| Formula | Symmetry | Case | Functional | Remark | Volume [Å³ per atom] | measured |
|---|---|---|---|---|---|---|
| CFN | No. 107 | at 2 GPa | HSE06+D3 | - | 14.5 | - |
| rock salt NiO | - | under biaxial strain of +1.6% in the (001) plane | r2SCAN | not the ground state | 9.4 | unstrained NiO (Fm-3m): volume = 9.12 Å³/atom (diffraction) |
| VRbSiO₄ | No. 33 | - | PBE+U | - | 17.4 | - |
| strontium magnesium tin nitride SrMg₃SnN₄ | No. 8 | - | WC | - | 14.4 | - |
| Ga4Al2P3As3 | Pm | +2.4% uniaxial strain along [100] | r2SCAN | - | 21.8 | - |
| bismuth selenide Bi₂Se₃ | No. 12 | at 2 GPa | HSE06+D3 | - | 26.8 | Bi2Se3 (R-3m) at ambient pressure: volume = 28.38 Å³/atom (diffraction) |
| W₃NbS₃Se₅ | No. 156 | under biaxial strain of +1% in the (0001) plane | GFN1-xTB (tight binding) | doubtful: it relaxed to a cell whose proportions differ from the given one's by over 8% | 18.1 | - |
| Li3N | P6/mmm | +2% biaxial strain in the (0001) plane | PET-OMAD-S (machine-learned potential) | - | 11.2 | unstrained Li3N (P6/mmm): volume = 11.36 Å³/atom (diffraction) |